- monoclinic ordered GeS0.25Se0.25Te0.5 in Cm, no. 8: rev-vdW-DF2 density 5.402 g cm⁻³, mean nearest-neighbor separation 2.601 angstrom, unit cell dimension a 9.030 angstrom, unit cell dimension b 8.005 angstrom, unit-cell parameter c 11.99 angstrom, ∠(a, c) of the conventional cell 111.3 deg
- tetragonal PtCo2Si3 in P4/mmm, no. 123: PBEsol cell volume per atom 12 Å3/atom
- SiGe in Pnma, +2% uniaxial strain along [010]: PBE unit cell dimension a 6.514 angstrom, unit cell dimension b 4.027 angstrom, unit-cell parameter c 6.811 angstrom, density 3.744 g cm⁻³, mean nearest-neighbor separation 2.414 angstrom, minimum distance from Si to its nearest neighbors 2.402 angstrom
- Lu8Te in P-62m, -1% uniaxial strain along [11-20]: r²SCAN cell volume per atom 28 Å3/atom [lab value: unstrained Lu8Te (P-62m): volume 28.74 Å³/atom (diffraction)]
- Li5Sb in R32, -0.8% biaxial strain in the (0001) plane: PBE unit cell dimension a 5.075 angstrom, unit-cell parameter c 14.63 angstrom, density 2.388 g cm⁻³, mean nearest-neighbor separation 2.874 angstrom, minimum distance from Li to its nearest neighbors 2.858 angstrom, largest Li–ligand distance in the first coordination shell 3.104 angstrom
- Ba5P4 in Pnma, +1.6% uniaxial strain along [001]: PBEsol unit cell dimension a 8.253 angstrom, unit cell dimension b 16.36 angstrom, unit-cell parameter c 8.512 angstrom, density 4.683 g cm⁻³, mean nearest-neighbor separation 2.982 angstrom, minimum distance from Ba to its nearest neighbors 3.160 angstrom [lab value: Ba5P4 (Pnma): a = 8.33, b = 16.503, c = 8.405 Å (diffraction, on the paper's own axes)]
- hexagonal NbReS2Se2 in P-6m2, no. 187, ε_biax = +1.5% in the (0001) plane: r²SCAN+rVV10 mean density of states in a window of roughly ±0.2 eV centred on E_F 0.666 states/eV per atom
- tetragonal LiBaGaP2 in I-4m2, no. 119: RPBE theoretical smallest direct gap 0.839 eV
- tetragonal CuAgCl2 in P4/mmm, no. 123: PBE density 5.088 g cm⁻³, mean nearest-neighbor separation 2.702 angstrom, unit cell dimension a 3.826 angstrom, unit-cell parameter c 5.403 angstrom, average distance from the Cu site to its 6 nearest neighbors 2.704 angstrom
- orthorhombic AuAgGa4 in Pmn21, no. 31: PBEsol largest Au–ligand distance in the first coordination shell 2.896 angstrom
- Cu3Au-type TiPt3, ε_biax = +1.2% in the (001) plane: MACE-MPA-0 (machine-learned potential) (remark: without LO-TO splitting) highest optical phonon frequency at Γ 180 cm^-1
- monoclinic ordered Sn0.5Ge0.25Si0.25 in Cm, no. 8: PBE mean density of states in a window of roughly ±0.4 eV centred on E_F 0.071 states/eV per atom